AuAgI4 (C2/m, no. 12); r2SCAN+D3(BJ); volume per atom 38 Å3/atom
Ba3GeSe4 (P4/mmm, no. 123); MACE-MPA-0 (machine-learned potential) (remark: without LO-TO splitting); highest phonon wavenumber at q = 0 (without LO–TO splitting) 186 cm^-1
fcc Sb; GGA-PBEsol; ρ_calc 7.715 g/cm^3; mean nearest-neighbour distance 3.334 Å; cell length a 4.715 Å; mean Sb-site bond distance (CN = 12) 3.334 Å; vs measured: a = 4.61 Å (diffraction); Sb (alpha (grey), rhombohedral, R-3m): density 6.68 g/cm³ (298 K)
Pb3Ge2Sn (I-4m2, no. 119); AM05; ΔHf 0.2 eV atom⁻¹
W3Se2Te4 (P3m1, no. 156), +1.6% uniaxial strain along [1-100]; LDA (remark: doubtful: the gap is so narrow that the bands may be inverted); effective mass of electrons 0.45 m_e
In2Cd4Ca3 (C2/m, no. 12); PET-OMAD-S (machine-learned potential); ΔHf -0.4 eV atom⁻¹
PtGe2O4 (P2_1/c, no. 14); CAM-B3LYP; strong-absorption edge at α = 10 × 10⁴ cm⁻¹ 4.957 eV; reflectance R at λ = 589 nm 13.60 %; n(589 nm) 2.168; absorption index k at 589 nm 0.000; n(193 nm) 2.624; absorption index k at 193 nm 0.613
Al3Mo2 (I4/mmm, no. 139), -1.2% biaxial strain in the (001) plane; HISS; volume per atom 15 Å3/atom
Ti6CoAg (I4/mmm); GGA-PBEsol; ΔHf -0.1 eV atom⁻¹
Zr3Se2Te4 (P-3m1, no. 164); r2SCAN+rVV10; DOS within ~0.2 eV of EF 0.243 states/eV per atom
AgRbCsAs (P2_1/m, no. 11); GGA-PBEsol; harmonic average of the effective mass of holes over crystal directions 1.380 m_e
CdSrBa2Te4 (Imma, no. 74), Imma order with 62% unlike pairs; HSE; ΔHf -1.5 eV atom⁻¹
PtRuSr8O12 (R-3, no. 148); GGA-PBEsol (remark: doubtful: the gap is so narrow that the bands may be crossed or inverted); computed band-gap energy 0.1 eV
Au5Co4 (I4/mmm, no. 139); GGA-PBEsol; DOS within ~0.2 eV of EF 1.205 states/eV per atom; maximum site-projected spin moment 1.819 μ_B
InAgTeSe (P2/m); GGA-PBEsol; volume per atom 24 Å3/atom
36H-SiC (P3m1, no. 156), -2.25% biaxial strain in the (0001) plane; DD-PBE0 (remark: doubtful: the cell may not be fully relaxed); computed min. direct gap 3.861 eV; vs measured: unstrained SiC (3C, F-43m): smallest direct gap 6.0 eV (298 K)
AlInZn3Se6 (R3, no. 146); r²SCAN; volume per atom 25 Å3/atom
PtNb2W (Amm2, no. 38), on the lattice of WMo2Pt; HSE03 (remark: doubtful: a control may not isolate what it is meant to, or may not be quite as described); DOS within ~0.2 eV of EF 0.699 states/eV per atom
Al3Pt2 (P6_3/mmc, no. 194); r²SCAN; volume per atom 17 Å3/atom
Fe2Si (P-62m, no. 189); TM; volume per atom 11 Å3/atom
CoPd7 (I4/mmm); vdW-DF2; net spin moment 0.5 Bohr magnetons per atom
Cu3Co4 (I4/mmm, no. 139); EAM (force field) (remark: without LO-TO splitting); highest phonon wavenumber at q = 0 (without LO–TO splitting) 298 cm^-1
Co8MoWTi2 (P3m1, no. 156), at 3 GPa; r²SCAN; computed band-gap energy 0.0 eV
GaAlTe2 (Cm, no. 8); r2SCAN+D3(BJ) (remark: doubtful); effective mass of electrons 0.28 m_e